DFT results

1. Ge<sub>2</sub>Au<sub>2</sub>Te<sub>5</sub> (P-3m1, No. 164), P-3m1 site ordering, fraction of unlike pairs = 0%: vdW-DF-cx (remark: doubtful: it includes the strain energy of another functional's geometry) ΔH<sub>f</sub> -0.02 eV atom⁻¹
2. ScNbH2 (Pmmm), +2.4% uniaxial strain along [100]: r2SCAN meta-GGA average DOS within approximately ±0.2 eV of the Fermi level 0.400 states/eV per atom, average electron speed at the Fermi level 3.377 10⁵ m/s, strain energy 4.375 meV/atom, uniaxial stress σ (positive in tension) 4.976 GPa
3. NbZrSi<sub>2</sub>O<sub>8</sub> (Amm2, No. 38), pressurized to 1.5 GPa: r2SCAN meta-GGA computed band gap 0.00 eV
4. VAlO<sub>3</sub> (R-3, No. 148): MACE-MPA-0 (machine-learned potential) mean atomic volume 9.6 Å³/atom
5. Tl2CdGeTe4 (I-42m), +1% uniaxial strain along [001]: GGA-PBEsol (remark: without LO-TO splitting) highest-frequency Γ mode without LO–TO splitting 213 cm⁻¹
6. hydrogen iodide (HI) (Cmc2<sub>1</sub>, No. 36): rev-vdW-DF2 (remark: doubtful) mean atomic volume 28.4 Å³/atom; vs expt.: HI (C2/c): volume 28.91 Å³/atom (diffraction)
7. tiemannite (mercury selenide): r2SCAN meta-GGA (remark: without LO-TO splitting) highest-frequency Γ mode without LO–TO splitting 115 cm⁻¹; vs expt.: highest zone-centre phonon 133 cm⁻¹ (90 K, Raman scattering)
8. La2ZnSiO6 (P4/mmm): GGA-PBEsol mean atomic volume 11.2 Å³/atom
9. aluminum tantalate (AlTaO<sub>4</sub>) (I-4m2, No. 119): GGA-PBEsol lowest zone-centre optic mode frequency (negative when imaginary) 173.1 cm⁻¹
10. CoSbS (P213), -2.4% biaxial strain in the (001) plane, other dimensions held: MACE-MPA-0+D3(BJ) (machine-learned potential) (remark: without LO-TO splitting) highest-frequency Γ mode without LO–TO splitting 370 cm⁻¹
11. Pd<sub>3</sub>Ni<sub>5</sub>Si<sub>8</sub> (Pm, No. 6), (010) plane strained biaxially by +3%, remaining dimensions unchanged: GGA-PBE average DOS within approximately ±0.4 eV of the Fermi level 0.331 states/eV per atom, strain energy 22.72 meV/atom, average in-plane stress (tensile positive) 8.500 GPa
12. cubic ScLaO<sub>3</sub>: SevenNet-0 (machine-learned potential) compression modulus 162 GPa